Compound & Symmetry & System & Method & Average volume per atom [A^3/atom] & lab value \\
\hline
Ta3W4 & R3 & - & EAM (force field) & 16.7 & - \\
4H-carborundum & - & +2.4% (0001) biaxial strain & GGA-PBE & 11.0 & unstrained SiC (R3m): volume 10.33 Å³/atom (diffraction) \\
lonsdaleite (carbon) & P6$_3$/mmc & - & LCBOP (force field) & 5.7 & volume 5.56 Å³/atom (diffraction) \\
Ni$_2$RuSi$_8$Ti & P2/m & P = 4 GPa & r2SCAN meta-GGA & 13.9 & - \\
ordered Ga$_{0.625}$Al$_{0.375}$N & P3m1 & under uniaxial strain of +1% in the [1$\bar{1}$00] direction & GGA-PBEsol & 11.1 & - \\
Pt2SSe3 & P2/m & - & PBE+D3(BJ) & 19.2 & - \\
Ag7In5 & Imm2 & - & GGA-PBEsol & 19.1 & - \\
Co$_9$PrSi$_4$ & I4/mcm & - & GGA-PBE & 12.3 & - \\
HfNb$_2$O$_9$Pb$_3$ & Cmmm & - & GGA-PBEsol & 13.4 & - \\
ClCs$_2$HfP & P$\bar{6}$m2 & - & DFT-LDA & 36.4 & - \\
hcp Ta & P63/mmc & - & MS2 & 18.1 & Ta (P-421m): volume 18.34 Å³/atom (diffraction) \\
hexagonal close-packed yttrium & - & under uniaxial strain of -1.5% in the [11$\bar{2}$0] direction & PET-OMat-S (machine-learned potential) & 32.6 & unstrained Y (P63/mmc): volume 33.01 Å³/atom (diffraction) \\